Simulation summary

Compound & Space group & Case & lab value & Functional & Remark & Result \\
\hline
SrRh2B2N & I4/mmm & at 5 GPa & - & SevenNet-l3i5 (machine-learned potential) & - & lowest optical phonon at the zone centre (negative if imaginary) 113.8 cm⁻¹ \\
Föppl-structure LiO & - & - & - & r2SCAN & - & lowest optical phonon at the zone centre (negative if imaginary) 135.5 cm⁻¹; mean electronic relative permittivity 2.878; long-wavelength refractive index (mean over directions) 1.696; birefringence (extraordinary less ordinary index) 0.303 \\
1T-NbSe2 & P-3m1 & at 2 gigapascals & - & GFN1-xTB (tight binding) & - & lowest optical phonon at the zone centre (negative if imaginary) 112.4 cm⁻¹ \\
BaCu2 & P6/mmm & at the lattice parameters of BaAu2 & - & r2SCAN & - & lowest optical phonon at the zone centre (negative if imaginary) 37.04 cm⁻¹ \\
BaBi4Cs4Sr3 & I-42m & - & - & r2SCAN & - & lowest optical phonon at the zone centre (negative if imaginary) 25.18 cm⁻¹ \\
Au2BrCs3 & Immm & - & - & PET-OMat-S (machine-learned potential) & - & lowest optical phonon at the zone centre (negative if imaginary) 25.71 cm⁻¹ \\
gamma-Ge3N4 & - & +3% uniaxial deformation along [111], cell otherwise fixed & unstrained Ge3N4 (Fd-3m): refractive index 2.4 (Brillouin scattering combined with laser ultrasonics) & r2SCAN & - & lowest optical phonon at the zone centre (negative if imaginary) 144.3 cm⁻¹; mean electronic relative permittivity 6.578; long-wavelength refractive index (mean over directions) 2.565; birefringence (extraordinary less ordinary index) 0.058 \\
Al2GaN4Sc & Cmmm & +1.5% uniaxial deformation along [100], cell otherwise fixed & - & HSE06 & - & lowest optical phonon at the zone centre (negative if imaginary) 174.2 cm⁻¹ \\
AuLiPd2Sc2 & Amm2 & - & - & PBEsol & - & lowest optical phonon at the zone centre (negative if imaginary) 17.24 cm⁻¹ \\
Ag2HgSiSe3Te & Cm & +1.5% biaxial strain in the (001) plane & - & PET-OMat-S (machine-learned potential) & - & lowest optical phonon at the zone centre (negative if imaginary) 18.84 cm⁻¹ \\
RuTa3 & Immm & - & - & HSE06 & - & lowest optical phonon at the zone centre (negative if imaginary) 130.2 cm⁻¹ \\
HgAlSF & P3m1 & - & - & r2SCAN+D3(BJ) & - & lowest optical phonon at the zone centre (negative if imaginary) 25.57 cm⁻¹ \\
GeS2Sb2Te2 & R3m & +3.6% [11-20]/[0001] shear strain & - & r2SCAN+rVV10 & - & lowest optical phonon at the zone centre (negative if imaginary) 22.96 cm⁻¹ \\
monoclinic Cu2S3Si & - & (001) in-plane biaxial strain of +3% & - & r2SCAN & - & lowest optical phonon at the zone centre (negative if imaginary) 61.37 cm⁻¹; mean electronic relative permittivity 7.760; long-wavelength refractive index (mean over directions) 2.786 \\
10H-ZnS & P63mc & +1.5% biaxial strain in the (11-20) plane & unstrained ZnS (cubic): refractive index 2.368 (wavelength not clearly stated); unstrained ZnS (cubic, F-43m): electronic permittivity 5.13 & r2SCAN & - & lowest optical phonon at the zone centre (negative if imaginary) 27.37 cm⁻¹; mean electronic relative permittivity 5.427; long-wavelength refractive index (mean over directions) 2.329 \\
NPtTi2 & R-3m & - & - & PET-OMat-S (machine-learned potential) & - & lowest optical phonon at the zone centre (negative if imaginary) 92.45 cm⁻¹ \\
ordered In0.6Al0.4As & Imm2 & - & - & PET-MAD-S 1.6+D3(BJ) (machine-learned potential) & - & lowest optical phonon at the zone centre (negative if imaginary) 49.02 cm⁻¹; mean lattice thermal conductivity at 300 K 15.64 W/(m K); mean lattice thermal conductivity at 300 K with a single isotope of each element 15.66 W/(m K) \\
zincite (OZn) & - & - & - & MACE-MPA-0 (machine-learned potential) & - & lowest optical phonon at the zone centre (negative if imaginary) 92.88 cm⁻¹ \\
Ag2AlSr & R-3m & - & - & PET-MAD-S 1.6 (machine-learned potential) & - & lowest optical phonon at the zone centre (negative if imaginary) 86.03 cm⁻¹ \\
CuAu-ordered AlCuSe2 & - & ε_[110] = +0.8%, uniaxial & - & r2SCAN+D3(BJ) & - & lowest optical phonon at the zone centre (negative if imaginary) 50.11 cm⁻¹ \\
In2NbRh3 & P4/mmm & - & - & SevenNet-0 (machine-learned potential) & doubtful: it relaxed to a cell whose proportions differ from the given one's by over 8% & lowest optical phonon at the zone centre (negative if imaginary) 53.73 cm⁻¹ \\
AsBaHgRb & F-43m & - & - & PET-OMAD-S (machine-learned potential) & - & lowest optical phonon at the zone centre (negative if imaginary) 46.68 cm⁻¹ \\
Pt8W & I4/mmm & - & - & PBEsol & - & lowest optical phonon at the zone centre (negative if imaginary) 85.70 cm⁻¹ \\
HgMg2Se5Zn2 & I-4m2 & - & - & PET-MAD-S 1.6+D3(BJ) (machine-learned potential) & - & lowest optical phonon at the zone centre (negative if imaginary) 26.88 cm⁻¹ \\